Simulation summary

crystal; space group; system; functional; remark; computed energy gap [eV]; measured
orthorhombic Si2P2O; Cmc21; (001) in-plane biaxial strain of -2%; DFT-PBE; -; 1.30; -
trigonal zirconium disulfide; P-3m1; -; r2SCAN+rVV10; -; 1.17; band gap = 1.7 eV (1T)
trigonal GaAlBN3; P3m1; at p = 6 GPa; rSCAN; -; 3.96; -
SrAl2HfO6; Imm2; -; DFT (LDA); -; 3.94; -
SnHgTeSe; -; isolated sheet; DFT (LDA); -; 0.00; -
orthorhombic Pb3ZrTi2O9; Pmm2; -; DFT-PBE; -; 2.18; -
trigonal ordered Ge0.5Si0.5O2; P-3m1; -; DFT-PBEsol; -; 3.83; -
Ge2MoCrTe6; -; isolated sheet, biaxial strain ε_∥ = +2%; DFT-PBE; -; 0.33; -
cubic Rb2SeBr6; Fm-3m; -; HSE06@PBE; -; 2.38; -
rhombohedral SnSb7; R-3; -; DFT (LDA); -; 0.00; -
cubic GeHfO4; F-43m; -; DFT-HSE06; -; 6.09; -
TaNbP2; Imm2; +2% biaxial strain in the (001) plane, other dimensions held; DFT-PBE; -; 0.00; -
orthorhombic strontium indium sulfide; Cccm; shear strain of +4.5% between the [010] and [100] directions; HSE06@PBE; -; 2.98; -
SrLaGaO4; I4mm; +0.5% biaxial strain in the (110) plane; DFT-PBE; -; 3.36; -
CdCu2O3; P3m1; -; DFT-PBEsol; -; 0.00; -
SrTiO3; R3m; +2.25% biaxial strain in the (11-20) plane; GW (G0W0 from PBE); doubtful: the cells may differ in a second way, such as a distortion that only some of them made, so their differences needn't come from the stated change; 3.95; unstrained SrTiO3 (Pm-3m): band gap = 3.2 eV (powder, photoelectrochemical photocurrent spectrum)
cubic Sr2ZrSnO6; Fm-3m; -; B3LYP; -; 6.33; -
monoclinic Pb2SnSeTe2; Cm; -; RPBE; -; 0.34; -
hexagonal WRuP2Br2; P-6m2; -; rSCAN; -; 0.00; -
W3Nb4; R-3m; -; DFT-r2SCAN; -; 0.00; -
trigonal ordered Mg0.25Cd0.75O; P3m1; -; HSE06@PBE; -; 1.40; -
monoclinic bismuth antimonide; P2/c; (001) in-plane biaxial strain of -1%; DFT-PBEsol; -; 0.00; -
monoclinic ordered Ge0.25Si0.75O2; P2/m; -3.6% axial strain along [100] at fixed cross-section; r2SCAN+D3(BJ); -; 4.67; -
tetragonal AgO4I; I-42m; -; DFT-HSE06; -; 1.67; AgO4I (I41/a): band gap = 1.69 eV (direct)